DFT results

Calculations on a nanosheet of alpha-GeSe (Pnma) (3-layer stack) with LDA yield an ionization potential of 4.45 eV. Experimentally, GeSe (orthorhombic layered, Pnma) has an ionisation energy of 5.48 eV (XPS).
Calculations on a (100) film of Al2O3 (about 12 Å thick) with PBE yield an ionization potential of 6.91 eV.
Calculations on BeZnSe2(110) (I-42d) (3.9 Å thick film) with PBEsol+D3(BJ) yield an ionization potential of 6.13 eV.
Calculations on a nanosheet of GeBi2Te4 (R-3m) (2-layer stack) with rev-vdW-DF2 yield an ionization potential of 5.04 eV.
Calculations on Cd3Se2Te(11-20) (P3m1) (9.0 Å thick film) with LDA yield an ionization potential of 5.69 eV.
Calculations on a nanosheet of ZnSnBr6 (R3) (3-layer stack) with PBE+D3(BJ) (remark: doubtful) yield an ionization potential of 7.07 eV.
With HSE06, we obtain for the (100) surface of TiSnO4 (Cmmm) (10.0 Å film) an ionization potential of 8.62 eV.
Calculations on a nanosheet of rhombohedral InSe (1-layer-thick film) with HSE06@PBE yield an ionization potential of 6.44 eV.